Calculated properties

CdCrSe2 (space group R3m) by PBEsol -> lattice parameter along the a axis 4.152 angstrom, cell parameter along the c axis 20.59 angstrom, ρ 5.225 g/cm3, average nearest-neighbor distance 2.517 angstrom, shortest center-to-vertex distance in the Cd coordination polyhedron 2.612 angstrom, d_max from Cd to its first coordination shell 2.642 angstrom
TaNb5N6 (space group C2/m), -1% isotropic strain within the (001) plane by PBEsol -> computed Eg 0.00 eV
ErNbO4 (erbium orthoniobate) (space group I-4m2) by r2SCAN (remark: doubtful: it includes the strain energy of another functional's geometry) -> ΔHf -3.18 eV per atom
BaSrZr2O6 (space group Amm2), uniaxial [001] strain of +1%, laterally clamped by HSE06@PBE -> computed Eg 5.14 eV
Na2TiWO6 (space group R3), external pressure of 6 GPa by PBEsol -> volume 11.5 A^3/atom
K4ZnBiAs (space group R3m) by PET-OMAD-S (machine-learned potential) -> lowest optical-branch frequency at the BZ center (negative for an imaginary mode) 20.83 1/cm
IrPt (space group R-3m), lattice parameters set to IrCo values by PBEsol -> near-Fermi-level density of states (DOS, window half-width ≈ 0.4 eV) 0.920 states/eV per atom
TaWGe4 (space group Cmmm) by PBEsol -> near-Fermi-level density of states (DOS, window half-width ≈ 0.2 eV) 0.280 states/eV per atom
CdGeP2 (cadmium germanium diphosphide) (space group P-4m2), external pressure of 2 GPa by LDA (remark: doubtful) -> near-Fermi-level density of states (DOS, window half-width ≈ 0.2 eV) 0.087 states/eV per atom
BaMg4La (space group F-43m) by r2SCAN -> near-Fermi-level density of states (DOS, window half-width ≈ 0.2 eV) 0.819 states/eV per atom
KFeCl3 (space group Pnma), -1.5% biaxial strain in the (010) plane by PBEsol -> maximum local spin moment 3.384 Bohr magnetons, total energy per atom referenced to zero strain 2.171 meV per atom, average in-plane stress (tensile positive) -0.365 GPa; vs experimental value: unstrained KFeCl3 (Pnma): ordered moment = 4.1 μB (for Fe, 4.2 K, neutron diffraction)
ZnSiO3 (zinc metasilicate) (space group Ibam), -1% uniaxial strain parallel to [010] by HSE06@PBE -> computed Eg 5.41 eV
CoNiGeSi (space group Pmc2_1), +3% uniaxial strain parallel to [100] by PBE -> d_max from Ni to its first coordination shell 2.821 angstrom, mean transverse normal strain -1.241 %
TiAsCl (space group P3m1), +0.5% isotropic strain within the (0001) plane by PBE+SOC -> computed Eg 0.53 eV
ScGaO3 (space group Pm-3m) by r2SCAN (remark: without LO-TO splitting) -> highest-frequency Γ mode without LO–TO splitting 819 1/cm
Re2MoO9 (space group Cmmm) by MS2 (remark: doubtful: it includes the strain energy of another functional's geometry) -> ΔHf -1.68 eV per atom
FeCo7 (space group Cmm2) by MACE-MPA-0 (machine-learned potential) -> ΔHf 0.01 eV per atom
ordered CdS0.5Te0.5 (space group Cm) by optB88-vdW -> computed Eg (direct) 0.171 eV
ReMoS4 (space group P-3m1) by PBE -> near-Fermi-level density of states (DOS, window half-width ≈ 0.4 eV) 0.463 states/eV per atom
Bi2Te2S (space group R-3m), +0.8% isotropic strain within the (0001) plane by CHGNet 0.3.0+D3(BJ) (machine-learned potential) -> total energy per atom referenced to zero strain 0.296 meV per atom, average in-plane stress (tensile positive) 0.191 GPa
Ga3AlN2P2 (space group P3m1) by PET-OMat-S (machine-learned potential) -> lowest optical-branch frequency at the BZ center (negative for an imaginary mode) 62.50 1/cm
SnTiS2Se2 (space group P3m1), -1% isotropic strain within the (0001) plane by B3LYP (remark: doubtful: the step to a band edge, which was taken from another method's bands, may not hold here) -> computed Eg 1.17 eV
Ga2AlN3 (space group P3m1), +0.8% uniaxial strain parallel to [0001] by PBEsol -> mean transverse normal strain -0.134 %
delta2-molybdenum mononitride by PBE -> ΔHf -0.18 eV per atom; vs experimental value: MoN (phase not stated): formation enthalpy = -70 kJ/mol, or -0.363 eV/atom
epsilon-silver vanadium oxide (space group C2/m), -1.5% uniaxial strain parallel to [001] by MACE-MPA-0 (machine-learned potential) -> total energy per atom referenced to zero strain 0.602 meV per atom, tension-positive uniaxial stress -1.063 GPa
Fe13Sn3 (space group Pm-3m) by SevenNet-0 (machine-learned potential) -> volume 13.3 A^3/atom
beta-Sn3N4 (space group P63/m), +1% biaxial strain in the (0001) plane by PET-MAD-S 1.6 (machine-learned potential) (remark: without LO-TO splitting) -> highest-frequency Γ mode without LO–TO splitting 739 1/cm
α-quartz SiO2 (space group P3221), -3.6% uniaxial strain along [0001] by PBE -> volume 13.1 A^3/atom; vs experimental value: unstrained SiO2 (P3221): volume = 12.57 Å³/atom (diffraction)
MoS2 (molybdenum(IV) sulfide), isolated sheet by BLYP -> average two-dimensional elastic modulus E2D 107.5 N/m
ordered PtGe0.5Si0.5 (space group Pm), external pressure of 2 GPa by PBEsol -> lattice parameter along the a axis 5.665 angstrom, b-axis lattice constant 3.621 angstrom, cell parameter along the c axis 11.99 angstrom, ρ 13.26 g/cm3, average nearest-neighbor distance 2.445 angstrom, shortest center-to-vertex distance in the Pt coordination polyhedron 2.397 angstrom
MgInCH (space group P4/mmm) by PBEsol -> near-Fermi-level density of states (DOS, window half-width ≈ 0.2 eV) 0.117 states/eV per atom, isotropic shear modulus μ (Hill approximation) 51.96 GPa, E_Hill 132.8 GPa, elastic tensor component C11 187.9 GPa, elastic tensor component C12 47.91 GPa, elastic tensor component C13 52.68 GPa
BaFCl (space group P4/nmm), -1.5% isotropic strain within the (100) plane by PBEsol -> lowest optical-branch frequency at the BZ center (negative for an imaginary mode) 81.22 1/cm, average electronic part of the relative permittivity 3.102, long-wavelength index of refraction (isotropic average) 1.761; vs experimental value: unstrained BaFCl (tetragonal, P4/nmm): refractive index = 1.64 (at 589 nm, single index listed)